Relaxed structures from a DFT study of I on Se's site in GeSe2 (I-42d)

They can include metastable forms and reference structures, such as a clean host or a free molecule. Learned potentials proposed many of the starting structures, and made any amorphous part.

A periodic cell (Ge16ISe31, charge +1), relaxed in r2SCAN+rVV10:
48
Lattice="-11.5864 0 0 0 -11.5864 0 -5.7932 -5.7932 9.6418" pbc="T T T"
Ge -5.795 -5.789 0
Ge -5.792 -0.006 0.001
I -10.088 -10.152 1.217
Se -4.358 -10.145 1.214
Se -7.231 -7.238 1.212
Se -1.466 -7.215 1.161
Se -10.135 -4.346 1.202
Se -4.356 -4.346 1.206
Se -7.23 -1.461 1.194
Se -1.461 -1.478 1.23
Ge -5.789 -8.681 2.412
Ge -11.578 -2.931 2.432
Ge -5.792 -2.9 2.414
Ge -11.688 -8.481 2.576
Se -10.169 -13.049 3.642
Se -4.337 -13.04 3.605
Se -7.231 -10.124 3.633
Se -10.063 -7.168 3.647
Se -4.332 -7.24 3.605
Se -13.049 -4.359 3.613
Se -7.244 -4.337 3.621
Se -13 -10.104 3.656
Ge -8.684 -14.477 4.821
Ge -2.933 -8.692 4.84
Ge -2.892 -2.891 4.811
Ge -8.677 -8.698 4.854
Se -13.033 -13.032 6.011
Se -7.246 -13.04 6.037
Se -4.35 -10.175 6.01
Se -10.135 -10.138 6.033
Se -13.035 -7.281 6.03
Se -7.257 -7.205 6.012
Se -10.154 -4.305 6.037
Se -4.329 -4.346 6.017
Ge -14.473 -11.595 7.223
Ge -8.692 -11.593 7.235
Ge -14.458 -5.791 7.194
Ge -8.732 -5.784 7.204
Se -7.194 -15.965 8.371
Se -13.019 -15.944 8.414
Se -15.972 -13.012 8.399
Se -10.137 -13.028 8.446
Se -13.041 -10.149 8.434
Se -7.266 -10.121 8.428
Se -15.841 -7.319 8.404
Se -10.114 -7.234 8.458
Ge -5.887 -6.002 9.459
Ge -5.793 -11.544 9.612

A periodic cell (Ge16ISe31, charge -3), relaxed in r2SCAN+rVV10 with forces of up to 0.10 eV/Å left:
48
Lattice="-11.5864 0 0 0 -11.5864 0 -5.7932 -5.7932 9.6418" pbc="T T T"
Ge -0.18 -5.776 0.059
Ge -5.742 -5.76 0.161
Ge -11.505 -11.546 0.438
I -9.035 -9.997 0.981
Se -7.293 -7.414 1.06
Se -4.167 -4.151 1.087
Se -1.672 -1.758 1.081
Se -4.391 -10.175 1.189
Se -10.273 -4.349 1.226
Se -7.186 -1.433 1.191
Se -1.654 -6.959 1.401
Ge -11.71 -8.863 2.038
Ge -5.682 -2.854 2.349
Ge -5.873 -8.755 2.402
Ge -11.769 -2.935 2.412
Se -10.204 -13.065 3.522
Se -13.212 -10.19 3.529
Se -7.208 -4.308 3.458
Se -10.317 -7.344 3.584
Se -4.388 -7.313 3.557
Se -4.383 -13.026 3.73
Se -13.045 -4.348 3.844
Se -7.099 -10.092 3.926
Ge -8.682 -2.892 4.699
Ge -2.984 -8.821 4.793
Ge -8.793 -8.615 4.778
Ge -14.529 -14.473 4.943
Se -7.281 -13.021 5.928
Se -13.133 -7.313 5.891
Se -10.082 -4.326 5.949
Se -10.187 -10.15 5.973
Se -7.283 -7.215 5.995
Se -4.446 -10.156 6.144
Se -4.38 -4.343 6.126
Se -13.116 -13.002 6.157
Ge -8.762 -11.611 7.169
Ge -14.547 -5.933 7.215
Ge -8.588 -5.679 7.242
Ge -14.556 -11.539 7.355
Se -12.718 -16.142 7.946
Se -7.295 -10.154 8.309
Se -10.178 -12.995 8.433
Se -10 -7.215 8.403
Se -16.048 -12.988 8.508
Se -13.056 -10.151 8.544
Se -15.98 -7.245 8.461
Se -7.182 -15.949 8.552
Ge -11.546 -5.832 9.551

A periodic cell (Ge16ISe31, charge -2, atomic moments summing to 0.7 μB), relaxed in r2SCAN+rVV10:
48
Lattice="-11.5864 0 0 0 -11.5864 0 -5.7932 -5.7932 9.6418" pbc="T T T"
Ge -5.751 -5.756 0.025
Ge -11.692 -11.625 0.504
I -9.34 -9.807 0.945
Se -7.267 -7.27 1.074
Se -4.252 -4.224 1.101
Se -1.762 -1.895 1.05
Se -4.395 -10.153 1.201
Se -1.425 -7.231 1.241
Se -10.24 -4.385 1.234
Se -7.225 -1.439 1.188
Ge -11.432 -8.697 2.389
Ge -5.851 -8.677 2.373
Ge -11.802 -2.993 2.39
Ge -5.751 -2.887 2.365
Se -10.247 -13.096 3.487
Se -13.089 -10.124 3.511
Se -4.352 -7.249 3.51
Se -7.264 -4.34 3.481
Se -4.386 -13.087 3.711
Se -7.136 -10.061 3.807
Se -10.165 -7.158 3.789
Se -13.045 -4.434 3.821
Ge -8.738 -2.908 4.699
Ge -2.964 -8.759 4.752
Ge -8.677 -8.599 4.887
Ge -14.536 -2.964 4.913
Se -7.286 -13.032 5.867
Se -13.094 -13.025 6.036
Se -10.136 -10.131 5.989
Se -4.426 -10.129 6.045
Se -13.149 -7.303 5.969
Se -10.108 -4.329 6.003
Se -7.201 -7.217 6.112
Se -4.41 -4.361 6.141
Ge -8.729 -11.65 7.146
Ge -14.511 -11.522 7.211
Ge -14.606 -5.937 7.282
Ge -8.604 -5.686 7.27
Se -12.855 -16.096 8.12
Se -16.006 -12.955 8.34
Se -7.311 -10.203 8.349
Se -10.16 -13.036 8.412
Se -13.033 -10.133 8.434
Se -10.065 -7.21 8.389
Se -7.223 -15.952 8.569
Se -16.007 -7.235 8.58
Ge -5.864 -11.588 9.628
Ge -11.562 -5.83 9.589

A periodic cell (Ge16ISe31, atomic moments summing to 0.7 μB), relaxed in r2SCAN+rVV10:
48
Lattice="-11.5864 0 0 0 -11.5864 0 -5.7932 -5.7932 9.6418" pbc="T T T"
Ge -5.778 -11.596 0.025
Ge -0.087 -0.197 0.115
Se -1.413 -7.201 1.147
Se -1.655 -1.757 1.111
Se -4.351 -10.137 1.227
I -9.785 -9.785 1.154
Se -7.21 -7.217 1.159
Se -10.179 -4.378 1.213
Se -4.337 -4.297 1.161
Se -7.229 -1.447 1.224
Ge -5.772 -8.639 2.399
Ge -11.699 -2.983 2.401
Ge -5.798 -2.916 2.415
Ge -11.545 -8.454 2.503
Se -10.225 -13.065 3.52
Se -12.933 -10.077 3.523
Se -4.262 -7.202 3.527
Se -7.29 -4.358 3.564
Se -4.367 -13.096 3.674
Se -7.148 -10.042 3.725
Se -13.041 -4.431 3.714
Se -10.11 -7.091 3.78
Ge -14.434 -8.668 4.742
Ge -8.734 -2.884 4.742
Ge -8.661 -8.624 4.885
Ge -14.497 -2.957 4.861
Se -7.283 -13.015 5.912
Se -4.284 -10.135 5.904
Se -13.036 -13.053 6
Se -10.134 -10.114 5.994
Se -13.037 -7.253 6.016
Se -7.228 -7.189 6.085
Se -4.36 -4.362 6.102
Se -10.13 -4.277 6.059
Ge -8.708 -11.603 7.166
Ge -14.444 -11.549 7.165
Ge -14.523 -5.869 7.258
Ge -8.668 -5.712 7.259
Se -15.988 -12.96 8.269
Se -13.006 -15.999 8.391
Se -10.132 -13.036 8.407
Se -13.035 -10.12 8.416
Se -7.281 -10.142 8.356
Se -10.109 -7.194 8.427
Se -7.19 -15.97 8.501
Se -15.908 -7.337 8.457
Ge -11.556 -11.559 9.6
Ge -5.791 -11.539 9.554

A periodic cell (Ge16ISe31, charge -1), relaxed in r2SCAN+rVV10 with forces of up to 0.11 eV/Å left:
48
Lattice="-11.5864 0 0 0 -11.5864 0 -5.7932 -5.7932 9.6418" pbc="T T T"
Ge -5.774 -5.738 0.012
Ge -0.101 -5.678 0.005
I -10.263 -10.079 1.114
Se -4.218 -10.103 1.216
Se -7.193 -7.22 1.204
Se -1.546 -7.109 1.225
Se -4.274 -4.306 1.18
Se -10.323 -4.202 1.234
Se -7.081 -1.375 1.252
Se -1.506 -1.224 1.576
Ge -5.74 -8.69 2.376
Ge -5.702 -2.886 2.431
Ge -11.656 -8.475 2.478
Ge -11.776 -2.838 2.551
Se -7.241 -10.138 3.521
Se -7.233 -4.331 3.515
Se -10.129 -13.041 3.595
Se -4.381 -7.215 3.641
Se -13.054 -9.996 3.656
Se -10.139 -7.127 3.681
Se -4.376 -13.075 3.789
Se -13.03 -4.355 3.873
Ge -8.689 -8.696 4.721
Ge -8.651 -2.878 4.753
Ge -14.503 -8.597 4.895
Ge -14.523 -14.505 5.009
Se -7.294 -7.128 5.79
Se -10.134 -10.135 5.937
Se -7.224 -13.055 6.011
Se -13.055 -7.155 6.042
Se -10.135 -4.235 5.987
Se -13.099 -12.947 6.113
Se -4.377 -10.046 6.078
Se -4.376 -4.304 6.287
Ge -8.722 -5.733 7.123
Ge -8.736 -11.636 7.161
Ge -14.525 -11.474 7.304
Ge -14.452 -5.769 7.396
Se -7.336 -10.113 8.334
Se -10.141 -7.245 8.308
Se -12.851 -15.887 8.416
Se -10.228 -13.019 8.39
Se -7.098 -16.369 8.484
Se -15.984 -12.908 8.496
Se -13.068 -10.064 8.541
Ge -6.472 -7.202 8.867
Se -15.515 -7.149 8.916
Ge -11.438 -17.35 9.624

A periodic cell (Ge16ISe31, charge -2, atomic moments summing to 0.7 μB), relaxed in r2SCAN+rVV10 with forces of up to 0.14 eV/Å left:
48
Lattice="-11.5864 0 0 0 -11.5864 0 -5.7932 -5.7932 9.6418" pbc="T T T"
Ge -0.124 -5.868 0.12
Se -4.452 -10.155 1.11
Se -7.184 -7.22 1.093
Se -10.232 -4.345 1.203
Se -7.291 -1.469 1.2
Se -1.449 -1.511 1.166
I -10.094 -10.199 1.31
Se -4.349 -4.328 1.273
Se -1.494 -7.264 1.377
Ge -5.813 -8.676 2.362
Ge -11.644 -2.926 2.458
Ge -5.826 -2.864 2.523
Ge -11.791 -8.447 3.2
Se -4.215 -12.852 3.448
Se -13.498 -10.552 3.354
Se -9.726 -6.887 3.468
Se -7.443 -4.439 3.504
Se -10.222 -13.092 3.712
Se -7.236 -10.043 3.659
Se -4.371 -7.37 3.677
Se -13.11 -4.277 3.719
Ge -2.96 -9.013 4.712
Ge -2.987 -14.336 4.841
Ge -8.64 -8.47 4.794
Ge -8.725 -2.971 4.832
Se -12.845 -7.526 5.444
Se -7.234 -13.05 5.919
Se -10.108 -10.033 5.908
Se -4.465 -4.179 5.972
Se -13.101 -13.019 6.166
Se -4.418 -10.1 6.237
Se -7.196 -7.232 6.209
Se -10.146 -4.284 6.197
Ge -14.465 -5.864 6.893
Ge -8.68 -11.542 7.092
Ge -8.703 -5.79 7.316
Ge -14.554 -11.591 7.354
Se -13.125 -15.971 8.323
Se -10.177 -12.942 8.282
Se -15.95 -7.291 8.264
Se -7.253 -10.198 8.423
Se -13.099 -10.109 8.512
Se -10.198 -7.235 8.457
Se -7.257 -15.965 8.564
Se -15.986 -13.046 8.561
Ge -5.769 -5.952 9.532
Ge -11.526 -11.507 9.619
Ge -11.729 -5.787 9.58

A periodic cell (Ge16ISe31, charge -3), relaxed in r2SCAN+rVV10:
48
Lattice="-11.5864 0 0 0 -11.5864 0 -5.7932 -5.7932 9.6418" pbc="T T T"
I -9.807 -10.89 1.056
Se -1.68 -6.542 1.13
Se -4.367 -4.423 1.095
Se -7.133 -1.459 1.164
Se -4.296 -10.17 1.338
Se -7.275 -7.227 1.269
Se -10.103 -4.22 1.349
Se -1.501 -1.579 1.45
Ge -11.619 -8.326 1.712
Ge -5.732 -2.948 2.348
Ge -5.785 -8.67 2.422
Ge -11.582 -2.956 2.658
Se -12.922 -9.87 3.192
Se -10.214 -7.107 3.461
Se -7.215 -4.341 3.543
Se -4.302 -13.14 3.603
Se -7.306 -10.05 3.61
Se -4.362 -7.228 3.649
Se -10.188 -13.077 3.906
Se -12.988 -4.413 3.898
Ge -14.293 -8.667 4.64
Ge -8.939 -8.611 4.674
Ge -8.54 -14.46 4.911
Ge -14.548 -2.988 4.963
Se -4.204 -10.212 5.716
Se -7.372 -7.209 5.814
Se -10.179 -10.161 5.937
Se -13.025 -7.257 5.995
Se -13.109 -13.039 6.063
Se -10.018 -4.286 6.113
Se -7.238 -13.003 6.167
Se -4.314 -4.4 6.211
Ge -14.535 -11.546 7.207
Ge -8.663 -5.843 7.232
Ge -8.696 -11.455 7.458
Ge -14.484 -5.986 7.544
Se -6.87 -9.674 8.049
Se -16.362 -7.849 8.027
Se -12.721 -15.856 8.256
Se -10.398 -13.128 8.266
Se -13.094 -10.122 8.447
Se -10.069 -7.258 8.5
Se -7.126 -16.183 8.55
Se -16.007 -12.842 8.551
Ge -5.858 -6.39 9.497
Ge -11.506 -17.3 9.624
Ge -11.663 -11.667 9.569
Ge -5.855 -11.172 9.573

A periodic cell (Ge16ISe31, atomic moments summing to 0.6 μB), relaxed in r2SCAN+rVV10 with forces of up to 0.12 eV/Å left:
48
Lattice="-11.5864 0 0 0 -11.5864 0 -5.7932 -5.7932 9.6418" pbc="T T T"
Ge -5.723 -11.545 0.005
Ge -5.791 -5.738 0.013
Ge -0.048 -5.748 0.006
I -10.21 -10.064 1.178
Se -4.287 -10.097 1.219
Se -7.204 -7.223 1.2
Se -1.499 -7.175 1.214
Se -4.329 -4.305 1.209
Se -10.238 -4.313 1.253
Se -7.136 -1.381 1.272
Se -1.541 -1.444 1.362
Ge -5.756 -8.657 2.41
Ge -11.636 -8.496 2.528
Ge -11.7 -2.91 2.487
Ge -5.74 -2.876 2.459
Se -10.174 -13.012 3.571
Se -7.2 -10.108 3.619
Se -4.358 -7.193 3.64
Se -7.252 -4.298 3.598
Se -4.331 -13.052 3.732
Se -13.027 -10.038 3.669
Se -10.131 -7.109 3.705
Se -13.026 -4.378 3.795
Ge -8.701 -14.415 4.777
Ge -8.682 -8.666 4.764
Ge -14.498 -14.51 4.94
Ge -2.924 -8.632 4.865
Se -7.309 -7.113 5.923
Se -7.259 -13.029 6.043
Se -10.117 -10.099 5.988
Se -13.057 -7.198 6.034
Se -10.188 -4.209 5.993
Se -13.088 -12.987 6.101
Se -4.364 -10.079 6.059
Se -4.362 -4.339 6.184
Ge -8.715 -11.571 7.205
Ge -8.786 -5.667 7.158
Ge -14.513 -11.508 7.287
Ge -14.461 -5.791 7.328
Se -12.958 -15.898 8.442
Se -10.158 -12.983 8.434
Se -7.28 -10.119 8.412
Se -10.159 -7.199 8.357
Se -7.136 -16.203 8.453
Se -15.959 -12.968 8.466
Se -13.046 -10.078 8.484
Se -15.565 -7.264 8.81
Ge -6.359 -6.908 8.812

A periodic cell (Ge32ISe63, charge +1), relaxed in r2SCAN+rVV10:
96
Lattice="0 -11.5864 -9.6418 -11.5864 0 -9.6418 11.5864 0 -9.6418" pbc="T T T"
Se -1.415 -10.079 -25.262
Ge -2.934 -8.68 -24.062
Ge 2.925 -8.68 -24.057
Se -4.357 -10.161 -22.898
Se 1.464 -10.127 -22.889
Se -1.474 -7.249 -22.872
Se -7.232 -10.171 -20.509
Se -1.452 -10.152 -20.494
Se 4.348 -10.146 -20.492
Se -4.349 -7.235 -20.487
Se 1.453 -7.231 -20.496
Se -1.444 -4.357 -20.495
Ge 5.795 -11.585 -19.287
Ge -0.002 -5.801 -19.291
Ge 5.796 -5.794 -19.278
I -10.085 -10.143 -18.069
Se -4.356 -10.138 -18.082
Se 1.437 -10.139 -18.083
Se 7.239 -10.137 -18.085
Se -7.227 -7.242 -18.081
Se -1.439 -7.238 -18.077
Se 4.355 -7.241 -18.077
Se -4.361 -4.348 -18.093
Se 1.444 -4.348 -18.092
Se -1.471 -1.465 -18.039
Ge -5.783 -8.681 -16.874
Ge 0.001 -8.691 -16.875
Ge 5.793 -8.694 -16.879
Ge 0 -2.943 -16.862
Ge 5.79 -2.904 -16.863
Ge 11.487 -8.465 -16.702
Se -7.237 -10.11 -15.655
Se -1.454 -10.124 -15.669
Se 4.347 -10.133 -15.676
Se 1.443 -7.252 -15.662
Se 7.237 -7.255 -15.666
Se -4.34 -7.237 -15.672
Se -1.463 -4.358 -15.664
Se -7.234 -4.347 -15.686
Se 4.336 -4.344 -15.671
Se -4.332 -1.465 -15.687
Se -10.071 -7.161 -15.62
Se 1.411 -1.485 -15.642
Ge -2.895 -8.679 -14.466
Ge 2.905 -8.688 -14.474
Ge -2.899 -2.901 -14.464
Ge 2.904 -2.902 -14.458
Ge 8.678 -2.913 -14.478
Se -4.356 -10.11 -13.258
Se 1.466 -10.148 -13.271
Se 4.336 -7.249 -13.251
Se -10.116 -4.344 -13.258
Se -4.346 -4.341 -13.259
Se 1.46 -4.344 -13.26
Se 7.241 -4.345 -13.258
Se -7.221 -1.472 -13.284
Se -1.457 -1.435 -13.284
Se 4.337 -1.441 -13.27
Se -7.224 -7.219 -13.24
Se -1.454 -7.247 -13.244
Ge -2.9 -5.787 -12.061
Ge 2.901 -5.789 -12.061
Ge -2.897 -0.008 -12.052
Ge -8.68 -5.784 -12.038
Ge 8.675 -5.785 -12.043
Ge 2.903 -0.005 -12.048
Se -1.415 -10.196 -10.904
Se 1.405 -7.207 -10.885
Se -1.465 -4.326 -10.862
Se 4.338 -4.348 -10.852
Se -10.066 -1.525 -10.895
Se 1.441 -1.44 -10.863
Se 7.237 -1.44 -10.858
Se -4.332 -7.225 -10.84
Se -7.235 -4.346 -10.835
Se -4.336 -1.457 -10.849
Ge 11.489 -0.22 -9.816
Ge 5.787 -5.791 -9.655
Ge -0.001 -5.743 -9.665
Ge -5.779 -0.014 -9.645
Ge 0 -0.002 -9.646
Se -1.469 -7.216 -8.48
Se -4.358 -4.343 -8.431
Se 1.442 -4.339 -8.435
Se -1.44 -1.452 -8.442
Se -7.224 -1.448 -8.434
Se 4.357 -1.447 -8.444
Ge -0.002 -2.89 -7.229
Ge 5.795 -2.898 -7.244
Se -1.44 -4.339 -6.025
Se -4.345 -1.459 -6.034
Se 1.453 -1.462 -6.024
Ge 2.908 -2.909 -4.839
Se -1.476 -1.441 -3.652
Ge -2.935 -0.012 -2.458
Ge 2.927 -0.011 -2.464

A periodic cell (Ge32ISe63, charge -1), relaxed in r2SCAN+rVV10:
96
Lattice="0 -11.5864 -9.6418 -11.5864 0 -9.6418 11.5864 0 -9.6418" pbc="T T T"
Se -1.388 -10.088 -25.318
Ge -2.865 -8.704 -24.105
Se -4.315 -10.138 -22.901
Se 1.508 -10.11 -22.869
Se -1.471 -7.239 -22.883
Ge -2.94 -5.841 -21.674
Se -7.104 -10.12 -20.567
Se 4.378 -10.167 -20.456
Se -1.435 -10.14 -20.483
Se -4.4 -7.277 -20.482
Se 1.449 -7.196 -20.476
Se -1.51 -4.361 -20.484
Ge -5.776 -11.562 -19.257
Ge 0.029 -11.567 -19.281
Ge -5.774 -5.79 -19.255
Ge -0.015 -5.767 -19.28
Ge 5.789 -5.81 -19.262
I -10.151 -10.139 -18.161
Se 7.286 -10.175 -18.082
Se 1.456 -10.107 -18.078
Se 4.36 -7.275 -18.069
Se -1.438 -7.23 -18.084
Se -4.321 -4.32 -18.09
Se 1.363 -4.292 -18.064
Se -4.344 -10.127 -18.017
Se -7.224 -7.214 -18.038
Se -1.38 -1.247 -17.718
Ge 0.01 -8.662 -16.871
Ge 5.814 -8.735 -16.892
Ge -5.773 -2.911 -16.855
Ge 5.785 -2.907 -16.881
Ge -5.775 -8.652 -16.839
Ge -11.527 -8.557 -16.776
Ge -0.112 -2.918 -16.786
Se 4.363 -10.155 -15.672
Se -1.433 -10.096 -15.659
Se 1.482 -7.259 -15.658
Se 7.248 -7.292 -15.677
Se -4.312 -7.189 -15.679
Se 4.345 -4.351 -15.679
Se -7.254 -4.336 -15.675
Se -7.214 -10.06 -15.59
Se -4.348 -1.499 -15.607
Se 1.449 -1.523 -15.639
Se -10.146 -7.12 -15.492
Se -1.428 -4.429 -15.504
Ge -2.906 -8.661 -14.464
Ge 2.921 -2.906 -14.451
Ge 2.904 -8.732 -14.45
Ge -8.663 -8.615 -14.402
Ge -8.637 -2.853 -14.437
Ge -2.901 -2.949 -14.413
Se -4.416 -10.081 -13.333
Se 4.353 -7.253 -13.285
Se 7.256 -4.372 -13.278
Se -7.194 -1.351 -13.342
Se -1.466 -1.447 -13.258
Se 1.471 -10.14 -13.189
Se -1.456 -7.32 -13.165
Se -7.23 -7.192 -13.169
Se -4.342 -4.368 -13.177
Se 1.496 -4.353 -13.232
Se -10.1 -4.261 -13.213
Se 4.374 -1.461 -13.249
Ge -2.949 -11.505 -12.159
Ge 2.932 -5.807 -12.053
Ge 2.942 -0.003 -12.052
Ge -2.884 -5.823 -12.009
Ge -8.691 -5.732 -12.005
Ge -8.654 -0.019 -11.998
Ge -2.886 0 -12.038
Se 7.243 -1.451 -10.963
Se 1.46 -7.225 -10.863
Se 4.38 -4.366 -10.85
Se -1.308 -10.537 -10.838
Se -4.327 -7.251 -10.792
Se -1.431 -4.357 -10.849
Se -7.26 -4.329 -10.751
Se -4.311 -1.425 -10.793
Se 1.474 -1.422 -10.846
Se -9.769 -1.431 -10.549
Ge 10.88 -1.388 -10.49
Ge 5.86 -0.039 -9.662
Ge 0.032 -5.777 -9.644
Se -1.399 -7.219 -8.428
Se -4.358 -4.36 -8.432
Se 1.477 -4.332 -8.449
Se -7.227 -1.427 -8.411
Se -1.399 -1.439 -8.431
Se 4.402 -1.441 -8.425
Ge 0.039 -2.894 -7.229
Se -1.402 -4.379 -6.075
Se -4.32 -1.522 -6.045
Se 1.482 -1.449 -6.031
Ge -2.868 -2.967 -4.866
Se -1.517 -1.331 -3.852

A periodic cell (Ge32ISe63, charge -3), relaxed in r2SCAN+rVV10:
96
Lattice="0 -11.5864 -9.6418 -11.5864 0 -9.6418 11.5864 0 -9.6418" pbc="T T T"
Se -1.493 -10.159 -25.413
Ge -2.804 -8.776 -24.127
Se -1.411 -7.214 -22.988
Se 1.451 -10.142 -22.922
Se -4.308 -10.073 -22.796
Ge 2.879 -11.557 -21.699
Ge -2.86 -5.842 -21.72
Se -6.91 -10.366 -20.936
Se -1.431 -10.153 -20.482
Se 4.339 -10.132 -20.485
Se -4.328 -7.204 -20.471
Se 1.463 -7.238 -20.486
Se -1.415 -4.393 -20.524
Ge 0.012 -11.573 -19.262
Ge 5.823 -11.548 -19.287
Ge 0.013 -5.815 -19.277
Ge 5.765 -5.789 -19.265
Ge -5.723 -5.772 -19.143
Ge 0.152 -0.011 -18.803
I -8.943 -10.061 -18.202
Se -7.231 -7.415 -18.205
Se -4.206 -4.165 -18.175
Se -1.602 -1.798 -18.211
Se -4.372 -10.191 -18.068
Se 7.25 -10.112 -18.058
Se -1.437 -7.266 -18.084
Se 1.45 -10.128 -18.048
Se 4.356 -7.251 -18.039
Se 1.402 -4.429 -17.974
Ge -5.807 -8.739 -16.852
Ge -0.143 -2.982 -16.867
Ge -5.711 -2.877 -16.882
Ge 0.004 -8.681 -16.848
Ge 5.809 -8.688 -16.826
Se -4.303 -7.228 -15.776
Se -7.206 -4.393 -15.819
Se -10.25 -7.349 -15.701
Se 1.363 -1.489 -15.724
Se -1.45 -10.101 -15.639
Se 4.342 -10.13 -15.637
Se 1.461 -7.271 -15.623
Se 7.235 -7.291 -15.57
Se 4.339 -4.315 -15.641
Se -4.352 -1.446 -15.575
Se -1.43 -4.415 -15.476
Se -6.979 -10.072 -15.286
Ge -2.928 -8.654 -14.466
Ge -8.739 -8.639 -14.513
Ge -8.644 -2.993 -14.531
Ge 2.839 -2.88 -14.482
Ge 2.882 -8.73 -14.395
Ge -2.909 -2.917 -14.411
Se -7.258 -1.505 -13.36
Se -10.118 -4.394 -13.32
Se 4.293 -1.457 -13.258
Se -4.275 -10.158 -13.244
Se 1.465 -10.176 -13.19
Se -7.277 -7.256 -13.214
Se -1.494 -7.252 -13.212
Se 4.298 -7.24 -13.202
Se -4.383 -4.35 -13.229
Se 1.457 -4.349 -13.227
Se 7.291 -4.315 -13.215
Se -1.469 -1.441 -13.239
Ge -8.687 -5.785 -12.051
Ge -2.93 -5.779 -12.027
Ge 2.874 -5.791 -11.962
Ge -8.724 -0.157 -12.037
Ge -2.908 -0.014 -12.015
Ge -2.74 -11.455 -11.94
Se -1.459 -4.303 -10.921
Se 7.268 -1.344 -10.903
Se -4.382 -7.225 -10.839
Se 1.359 -7.196 -10.79
Se 4.366 -4.383 -10.79
Se -7.302 -4.335 -10.772
Se -10.184 -1.49 -10.842
Se 1.479 -1.421 -10.804
Se -4.221 -1.513 -10.737
Se -1.339 -10.167 -10.615
Ge -5.771 -0.066 -9.665
Ge -0.122 -5.746 -9.58
Se 1.404 -4.267 -8.503
Se -4.35 -4.397 -8.393
Se -7.222 -1.457 -8.391
Se -1.435 -1.399 -8.391
Se 4.412 -1.421 -8.423
Se -1.556 -6.911 -8.198
Ge 0.002 -8.843 -7.655
Ge -5.768 -2.906 -7.217
Ge -0.003 -2.882 -7.221
Se -1.489 -4.275 -6.003
Se 1.487 -1.498 -6.023
Se -4.361 -1.442 -5.983
Ge -2.869 -2.817 -4.742
Se -1.401 -1.425 -3.522

A periodic cell (Ge32ISe63, charge -2, atomic moments summing to 0.7 μB), relaxed in r2SCAN+rVV10:
96
Lattice="0 -11.5864 -9.6418 -11.5864 0 -9.6418 11.5864 0 -9.6418" pbc="T T T"
Se -1.43 -10.168 -25.397
Ge -2.854 -8.811 -24.143
Se -1.443 -7.29 -22.98
Se 1.487 -10.08 -22.902
Se -4.346 -10.132 -22.82
Ge 2.894 -11.551 -21.709
Ge 2.914 -5.759 -21.633
Se -7.016 -10.268 -20.778
Se -1.444 -4.418 -20.566
Se -1.429 -10.15 -20.491
Se 4.343 -10.147 -20.466
Se -4.35 -7.212 -20.509
Se 1.457 -7.235 -20.486
Ge 0.021 -11.573 -19.277
Ge -0.022 -5.826 -19.289
Ge 5.779 -5.794 -19.225
Ge -5.719 -5.73 -19.24
Ge -0.038 -0.086 -18.797
I -9.296 -9.803 -18.349
Se -7.214 -7.258 -18.176
Se -4.229 -4.209 -18.153
Se -1.724 -1.902 -18.249
Se 7.238 -10.155 -18.066
Se -4.355 -10.117 -18.065
Se 1.446 -10.125 -18.057
Se -1.46 -7.283 -18.094
Se 4.348 -7.258 -18.031
Se 1.353 -4.425 -17.987
Ge -11.372 -8.702 -16.907
Ge -0.01 -8.689 -16.853
Ge -5.791 -8.647 -16.869
Ge -0.208 -2.994 -16.884
Ge -5.73 -2.896 -16.865
Ge 5.788 -8.727 -16.846
Se 1.296 -1.435 -15.816
Se -4.3 -7.2 -15.715
Se -7.211 -4.372 -15.735
Se 4.296 -4.256 -15.699
Se -1.456 -10.109 -15.632
Se 4.328 -10.148 -15.628
Se 1.45 -7.271 -15.639
Se 7.257 -7.322 -15.647
Se -10.102 -7.146 -15.507
Se -1.443 -4.433 -15.453
Se -4.37 -1.476 -15.549
Se -7.068 -10.039 -15.444
Ge 2.798 -2.796 -14.568
Ge -8.625 -2.933 -14.47
Ge -2.927 -8.669 -14.443
Ge 2.878 -8.718 -14.407
Ge -8.635 -8.586 -14.399
Ge -2.925 -2.943 -14.382
Se -4.315 -10.169 -13.266
Se 4.333 -7.204 -13.29
Se 7.28 -4.357 -13.299
Se 1.461 -4.283 -13.301
Se -7.251 -1.44 -13.283
Se 4.281 -1.403 -13.346
Se 1.454 -10.129 -13.156
Se -1.488 -7.273 -13.18
Se -4.379 -4.361 -13.159
Se -10.086 -4.33 -13.24
Se -1.473 -1.462 -13.232
Se -7.191 -7.21 -13.113
Ge 8.709 -5.86 -12.126
Ge 2.94 -5.697 -12.091
Ge -2.816 -11.527 -11.989
Ge -2.908 -5.796 -11.983
Ge -8.758 -0.113 -11.984
Ge -2.898 -0.014 -12.023
Se 1.424 -7.101 -10.947
Se 4.405 -4.307 -10.86
Se 7.203 -1.413 -10.946
Se -1.464 -4.307 -10.848
Se -10.201 -1.46 -10.774
Se 1.471 -1.417 -10.848
Se -1.427 -10.231 -10.673
Se -4.33 -7.234 -10.748
Se -7.277 -4.324 -10.722
Se -4.244 -1.477 -10.738
Ge -5.748 -0.009 -9.65
Ge 5.814 -0.009 -9.65
Ge 0.002 -5.726 -9.634
Se 1.479 -4.274 -8.476
Se -1.345 -7.166 -8.386
Se -4.36 -4.354 -8.38
Se -7.228 -1.39 -8.418
Se -1.406 -1.425 -8.41
Se 4.395 -1.446 -8.41
Ge -5.786 -2.852 -7.229
Ge 0.043 -2.877 -7.22
Se -1.434 -4.305 -6.04
Se 1.498 -1.471 -5.999
Se -4.325 -1.436 -6.012
Ge -2.861 -2.865 -4.802
Se -1.425 -1.457 -3.565
